First-principles data

* YZr4Ni5Sn5 (R3m): DFT (PBE) formation energy -0.7 eV atom⁻¹
* tetragonal NbRu, P = 6 GPa: DFT (PBEsol) softest optical mode frequency at q = 0 (negative if unstable) 148.7 cm-1
* As2Se3 (#12), uniaxial strain ε = -1% along [001]: DFT (LDA) (remark: doubtful: the k-points may have missed a band edge, or a crossing of bands) harmonic average of the effective mass of holes over crystal directions 0.194 m₀
* α-CsSnI3 (Pm-3m), +2.4% uniaxial strain along [111], other dimensions held: DFT (PBE) theoretical bandgap 0.5 eV
* Pb3SnTi2O9 (#123): AM05 (remark: doubtful) harmonic average of the effective mass of holes over crystal directions 0.497 m₀
* ordered NbAs0.25P0.75 (#5): DFT (PBEsol) length of lattice vector a 4.737 Å, lattice parameter b 11.36 Å, lattice parameter c 4.737 Å, density 7.027 g/cm^3, avg. NN distance rNN 2.524 Å
* Y5InN6 (#10): DFT (PBEsol) harmonic average of the effective mass of holes over crystal directions 0.391 m₀
* gamma-CuI (#216), P = 2 GPa: GFN1-xTB (tight binding) V/N 29 Å³ per atom [expt.: CuI (F-43m) at ambient pressure: volume 27.74 Å³/atom (diffraction)]
* HfMoN2 (#187): DFT (PBEsol) (remark: without LO-TO splitting) highest Γ-point phonon frequency 539 cm-1
* Ga5AlAs5P (P3m1): GFN1-xTB (tight binding) V/N 23 Å³ per atom
* ordered Mg0.125Zn0.875S0.75Se0.25 (#156), +1.5% (0001) biaxial strain: DFT (PBEsol) V/N 21 Å³ per atom
* AlBN2 (P-6m2), at 8 GPa: PET-MAD-S 1.6+D3(BJ) (machine-learned potential) V/N 10 Å³ per atom
* ordered Mg0.75Cd0.25O (#221): PET-OMat-S (machine-learned potential) V/N 11 Å³ per atom
* ZnTa2O6 (#136): MACE-MPA-0 (machine-learned potential) elastic stiffness c44 75.51 GPa, Voigt-Reuss-Hill Poisson ratio ν_VRH 0.301, vL (polycrystal) 6.005 km s⁻¹, polycrystalline shear wave velocity 3.206 km s⁻¹, Debye temperature ΘD from the average sound velocity 467.1 K
* HfSnS2Se2, sheet, on the lattice of HfTiS2Se2: AM05 electronic DOS in a window of about ±0.2 eV centered on the Fermi energy 0.180 states/eV per atom
* GeSSe (#11): r²SCAN+D3(BJ) formation energy -0.3 eV atom⁻¹